Within HISS, Ti3C2V (P63/mmc) is found to have an average DOS within approximately ±0.4 eV of the Fermi level of 0.409 states/eV per atom.

HfPtS2Se2 (#164) was studied in HSE06+D3(BJ) (remark: without LO-TO splitting), where its top zone-centre optical mode equals 332 cm⁻¹.

CaOs2As2 (#139) was studied in HSE06 (remark: doubtful: it includes the strain energy of another functional's geometry), where its heat of formation equals -0.4 eV/atom.

rock-salt ZnO (Fm-3m) was studied in TPSS, where its calculated band-gap energy equals 0.8 eV. In experiments on ZnO (P63mc), the band gap is 3.44 eV (0 K).

Within GGA-PBEsol, ScNb2Mn3 (P4/mmm) is found to have a magnetic moment per atom of 0.2 μB per atom.

CdGa2SnO6 (#164) was studied in SevenNet-l3i5+D3(BJ) (machine-learned potential), where its B0 equals 96 GPa.

Within SevenNet-0 (machine-learned potential), Ta2CrIr (#123) is found to have a C44 of 47.44 GPa, a Voigt-Reuss-Hill Poisson ratio ν_VRH of 0.419, a polycrystalline longitudinal sound velocity of 4.259 km s⁻¹, a transverse elastic wave velocity in the polycrystal of 1.586 km s⁻¹ and a Debye temperature from elastic constants of 214.7 K.

Within r2SCAN+D3(BJ), AgInSeTe (#160) is found to have an average DOS within approximately ±0.2 eV of the Fermi level of 0.051 states/eV per atom.

Within r²SCAN, K3NaH2O2Cl2 (#6) is found to have a calculated band-gap energy of 4.4 eV.

Within HSEsol, TiWC (#8) is found to have a calculated band-gap energy of 0.0 eV.

rock-salt InP (Fm-3m) (-2.25% uniaxial strain along [111]) was studied in M06-SX, where its volume per atom equals 20 Å^3/atom. In the lab, unstrained InP (F-43m) shows a volume of 25.27 Å³/atom (diffraction).

GdLuCo2Si2 (#74) was studied in PBEsol+SOC, where its magnetic moment per atom equals 1.2 μB per atom.

Sc2AlGaW2O12 (#147) was studied in PET-OMat-S (machine-learned potential), where its volume per atom equals 11 Å^3/atom.

BaCd2O3 (#164) was studied in SCAN, where its calculated Eg (direct) equals 1.466 eV.

Within HSE06, Ni3In2Sn (#191) is found to have a heat of formation of -0.3 eV/atom.

Within HISS+SOC, Y3Cu2Ag (#123) (in the unit cell of Y3Au2Ag) is found to have a calculated band-gap energy of 0.0 eV.

Within r²SCAN, AlB3P2As2 (P3m1) (+2% biaxial strain in the (0001) plane, other dimensions held) (remark: without LO-TO splitting) is found to have a top zone-centre optical mode of 737 cm⁻¹.

Within GGA-PBEsol, Mg5S4Te (#119) ((001)-plane biaxial strain: -2%) is found to have a static k value of 7.

Within GGA-PBEsol, HfIr3 (#221) (sheared by +0.75% between the [001] and [110] axes) is found to have an average DOS within approximately ±0.2 eV of the Fermi level of 0.693 states/eV per atom, a ⟨vF⟩ of 5.045 10⁵ m/s, an energy difference ΔE with respect to the unstrained lattice of 0.611 meV/atom and a tangential stress of 1.718 GPa.

HfMnAu4 (C2/m) was studied in GGA-PBEsol (remark: without LO-TO splitting), where its top zone-centre optical mode equals 190 cm⁻¹.

Within r²SCAN, Rb2TeBr4I2 (#12) is found to have a volume per atom of 39 Å^3/atom.

magnesite (MgCO3) (R-3c) was studied in GGA-PBEsol, where its lowest ω_opt(Γ) (< 0 if imaginary) equals 213.3 cm⁻¹, its average κL at room temperature equals 15.83 W m-1 K-1, its κph(300 K) perpendicular to the c axis equals 15.94 W m-1 K-1, its c-axis lattice thermal conductivity at room temperature equals 15.62 W m-1 K-1 and its orientation-averaged phonon thermal conductivity at room temperature for isotopically pure material equals 16.17 W m-1 K-1. Experimentally, MgCO3 (R-3c) has a thermal conductivity of 5.83 W/(m K) (magnesite), a thermal conductivity of 5.82 W/(m K) (magnesite, 298 K, natural) and a thermal conductivity of 5.83 W/(m K) (magnesite, polycrystal, 298 K).

Ag2Cu2Sn (#107) was studied in r²SCAN, where its theoretical density equals 9.300 g cm⁻³, its avg. NN distance rNN equals 2.697 Å, its a-axis lattice constant equals 3.182 Å, its c lattice constant equals 16.28 Å and its average first-shell bond length around the Ag site equals 2.912 Å.

ZnGa3N4 (P-43m) was studied in GGA-PBEsol, where its average DOS within approximately ±0.4 eV of the Fermi level equals 0.441 states/eV per atom, its highest phonon frequency at q = 0 for the cell used in the calculation equals 654.2 cm⁻¹ and its ΔH_mix relative to ZnN (F-43m) and GaN (F-43m) equals 18.95 meV/atom.